DFT results

Calculations on WMoO6 (P4/mmm) (at 4 GPa) with AM05+U yield a theoretical direct gap Eg,dir of 0.374 eV.
Calculations on cubic perovskite CsSnBr3 with vdW-DF-cx yield a theoretical direct gap Eg,dir of 0.516 eV.
Calculations on ordered Sn0.5Si0.5SSe (C2, #5) (+1.5% biaxial strain in the (001) plane) with HSE06@PBE yield a theoretical direct gap Eg,dir of 2.646 eV.
With HSE06@PBE, we obtain for Bi2TeSe (P3m1) (+1% biaxial strain in the (0001) plane) (remark: doubtful: the step to a band edge, which was taken from another method's bands, may not hold here) a theoretical direct gap Eg,dir of 0.402 eV.
With HSE06@PBE, we obtain for α-LiAlO2 (R-3m) (+1.5% biaxial strain in the (0001) plane, other dimensions held) a theoretical direct gap Eg,dir of 7.998 eV.
Calculations on Al2O3 (R3m, #160) (-2.4% uniaxial strain along [0001]) with HSE06@PBE yield a theoretical direct gap Eg,dir of 6.037 eV. Measurements on unstrained Al2O3 (α (corundum), R-3c) find a band gap of 9.0 eV (approximate value).
With HSE, we obtain for cubic double perovskite Ba2YTaO6 a theoretical direct gap Eg,dir of 4.972 eV. Experiment gives it a band gap of 4.6 eV (powder, diffuse reflectance).
Calculations on ordered In0.75Ga0.25P (Cm, #8) (-1% uniaxial strain along [001]) with HSE06@PBE yield a theoretical direct gap Eg,dir of 1.324 eV. Measurements on In0.75Ga0.25P (P63mc) find a band gap of 1.6 eV (nanostructure, 10 K, photoluminescence assigned to band-to-band emission).